| compound | space group | functional | volume [Å³/atom] | lab value |
|---|---|---|---|---|
| tetragonal CsCd₂Sb₂ | No. 139 | r2SCAN+rVV10 | 33.8 | - |
| cubic CePdCdIn | No. 216 | DFT (PBE) | 22.5 | - |
| tetragonal Tl₂InTe₂Se₂ | No. 115 | r2SCAN+rVV10 | 31.2 | - |
| orthorhombic CsI₃Cl₂ | No. 38 | r2SCAN+rVV10 | 39.0 | - |
| K2NbO3(OH) | Pc | r2SCAN meta-GGA | 13.9 | - |
| LiBa2Au | R3m | r2SCAN meta-GGA | 40.2 | - |
| orthorhombic SrAuTeF | No. 67 | r2SCAN+rVV10 | 23.2 | - |
| trigonal CaY₂S₃ | No. 164 | r2SCAN meta-GGA | 21.7 | - |
| monoclinic SnSO₄ | No. 15 | r2SCAN+rVV10 | 13.2 | SnSO4 (Pnma): volume = 13.87 Å³/atom (diffraction) |
| CsSrBiO3 | P-3m1 | r2SCAN meta-GGA | 21.1 | - |
| H2B2P2O7 | P21212 | r2SCAN meta-GGA | 10.7 | - |
| hexagonal Rh₆TlAs₄ | No. 187 | r2SCAN meta-GGA | 15.7 | - |